Simulation summary

GGA-PBEsol run on tetragonal pentamolybdenum trisilicide (space group I4/mcm, No. 140), +4.5% (110) biaxial strain, out-of-plane dimension fixed finished: mean distance to the nearest neighbour = 2.572 Å, shortest distance from Mo to its first shell of neighbours = 2.543 Å, longest distance from Mo to its first shell of neighbours = 3.360 Å
r2SCAN+D3(BJ) run on cubic rubidium zinc fluoride finished: lowest optical phonon at the zone centre (negative if imaginary) = 127.5 cm⁻¹, mean electronic relative permittivity = 2.402, long-wavelength refractive index (mean over directions) = 1.550, birefringence (extraordinary less ordinary index) = 0.000; vs observed: refractive index = 1.508 (powder, at 589 nm, grain immersion)
GGA-PBEsol run on AgCuNiSn (space group F4̄3m, No. 216) finished: energy of formation = 0.12 eV/atom
GGA-PBEsol run on MnNa₆Te₄ (space group P6₃mc, No. 186), AFM, alternating (0001) planes finished: net moment = 0.00 μB/atom